Calculated properties

With HSE, we obtain for hexagonal AlB2 (space group P6/mmm, No. 191) (uniaxial [0001] strain of +1%) (remark: without LO-TO splitting) an ω_max(Γ) of 1018 1/cm. Experiment gives unstrained AlB2 (hexagonal AlB2-type, P6/mmm) a highest zone-centre phonon of 980 cm⁻¹ (Raman scattering).

With r²SCAN, we obtain for Ba2AlNbO6 (space group Fm-3m) (+1.2% uniaxial strain along [111]) (remark: without LO-TO splitting) an ω_max(Γ) of 753 1/cm.

With GGA-PBEsol, we obtain for Nb3As (space group Pm-3n) (remark: without LO-TO splitting) an ω_max(Γ) of 278 1/cm.

Calculations on BaAu2P4 (space group Fddd) (+2% biaxial strain in the (010) plane, other dimensions held) with GGA-PBEsol (remark: without LO-TO splitting) yield an ω_max(Γ) of 437 1/cm.

Calculations on orthorhombic Mn2FeSn3 (space group Cmmm, No. 65) with HSE (remark: doubtful; without LO-TO splitting) yield an ω_max(Γ) of 245 1/cm.

Calculations on BaHOBr (space group P63mc) (on the lattice of SrHOBr) with HSE (remark: without LO-TO splitting) yield an ω_max(Γ) of 3817 1/cm.

Calculations on trigonal HfZr2C3 (space group P3m1, No. 156) ((0001) biaxial strain, ε = -1.6%) with GGA-PBEsol (remark: without LO-TO splitting) yield an ω_max(Γ) of 678 1/cm.

With r²SCAN, we obtain for monoclinic Ca2Ti2SnSiO10 (space group C2, No. 5) ((010) biaxial strain, ε = +2.25%) (remark: without LO-TO splitting) an ω_max(Γ) of 916 1/cm.

With GGA-PBEsol, we obtain for trigonal HfZr4VN6 (space group P3m1, No. 156) (remark: not the ground state; doubtful; without LO-TO splitting) an ω_max(Γ) of 549 1/cm.

Calculations on monoclinic Ca2SiO4 (space group P2_1/m, No. 11) with rigid-ion Morse (force field) (remark: doubtful; without LO-TO splitting) yield an ω_max(Γ) of 918 1/cm.

Calculations on orthorhombic CsRb2MgI5 (space group Immm, No. 71) with r²SCAN (remark: without LO-TO splitting) yield an ω_max(Γ) of 199 1/cm.

With GGA-PBEsol, we obtain for tetragonal Sr4PtAu (space group P4/mmm, No. 123) (remark: without LO-TO splitting) an ω_max(Γ) of 143 1/cm.

With r²SCAN, we obtain for tetragonal Cd4SnSe5 (space group I4/mmm, No. 139) (uniaxial [110] strain of +1%) (remark: without LO-TO splitting) an ω_max(Γ) of 166 1/cm.

Calculations on Cs2TlInCl4 (space group P2/m) (on the lattice of Cs2TlInBr4) with r²SCAN (remark: without LO-TO splitting) yield an ω_max(Γ) of 121 1/cm.

Calculations on tetragonal Ca3ZnN2O (space group P4/mmm, No. 123) with PET-OMAD-S (machine-learned potential) (remark: without LO-TO splitting) yield an ω_max(Γ) of 688 1/cm.

With r²SCAN, we obtain for rhombohedral MgO (space group R3m, No. 160) (at the lattice parameters of ZnO) (remark: without LO-TO splitting) an ω_max(Γ) of 677 1/cm. When unstrained MgO (rocksalt, Fm-3m) is measured, the highest zone-centre phonon is 396 cm⁻¹ (single crystal, 300 K, infrared spectroscopic ellipsometry).

Calculations on rhombohedral Hg2Cu3S5 (space group R3m, No. 160) with GGA-PBEsol (remark: without LO-TO splitting) yield an ω_max(Γ) of 324 1/cm.

With SevenNet-0 (machine-learned potential), we obtain for tetragonal LaPtAs (space group I4_1md, No. 109) (remark: without LO-TO splitting) an ω_max(Γ) of 180 1/cm.

With Stillinger-Weber (force field), we obtain for tetragonal Zn2Hg3Te5 (space group I-4m2, No. 119) (remark: without LO-TO splitting) an ω_max(Γ) of 258 1/cm.

With HSE, we obtain for orthorhombic Pd2Cd5Ag (space group Cmmm, No. 65) (remark: without LO-TO splitting) an ω_max(Γ) of 166 1/cm.

With r²SCAN, we obtain for Cs3LaIn2S6 (space group Cm) (remark: without LO-TO splitting) an ω_max(Γ) of 273 1/cm.

Calculations on tetragonal Cd2Zn3S4Se (space group I-4m2, No. 119) with r²SCAN+D4 (remark: without LO-TO splitting) yield an ω_max(Γ) of 320 1/cm.

With r²SCAN, we obtain for tetragonal LaRu2Si2N (space group I4/mmm, No. 139) (uniaxial [110] strain of -3%) (remark: without LO-TO splitting) an ω_max(Γ) of 957 1/cm.

With SevenNet-l3i5 (machine-learned potential), we obtain for L21 HfPd2Sn (+1.6% biaxial strain parallel to (001), zero out-of-plane strain) (remark: without LO-TO splitting) an ω_max(Γ) of 138 1/cm.

With HSE06+D3(BJ), we obtain for PdNO2Br6 (space group Cmmm) (at 1.5 GPa) (remark: without LO-TO splitting) an ω_max(Γ) of 2463 1/cm.

Calculations on Zr4Pt3NiGe4 (space group R3m) with PET-OMat-S (machine-learned potential) (remark: without LO-TO splitting) yield an ω_max(Γ) of 251 1/cm.

Calculations on cubic Cs2NaGaH6 (space group Fm-3m, No. 225) (at the lattice parameters of Cs2NaInH6) with r²SCAN+D3(BJ) (remark: without LO-TO splitting) yield an ω_max(Γ) of 1345 1/cm.

Calculations on hexagonal NaAcSbH (space group P-6m2, No. 187) (uniaxial [0001] strain of +1%) with SevenNet-l3i5+D3(BJ) (machine-learned potential) (remark: without LO-TO splitting) yield an ω_max(Γ) of 828 1/cm.

With SevenNet-l3i5 (machine-learned potential), we obtain for orthorhombic KNa2AuSe2 (space group Pnnm, No. 58) (remark: without LO-TO splitting) an ω_max(Γ) of 239 1/cm.

With GGA-PBEsol, we obtain for monoclinic KCu3O2 (space group P2, No. 3) (remark: without LO-TO splitting) an ω_max(Γ) of 684 1/cm.

Calculations on orthorhombic BaSrCaFeO5 (space group Imm2, No. 44) (at 4 GPa) with GGA-PBEsol (remark: without LO-TO splitting) yield an ω_max(Γ) of 600 1/cm.

Calculations on AlTaO4 (space group Cmmm) with MACE-MPA-0 (machine-learned potential) (remark: without LO-TO splitting) yield an ω_max(Γ) of 800 1/cm.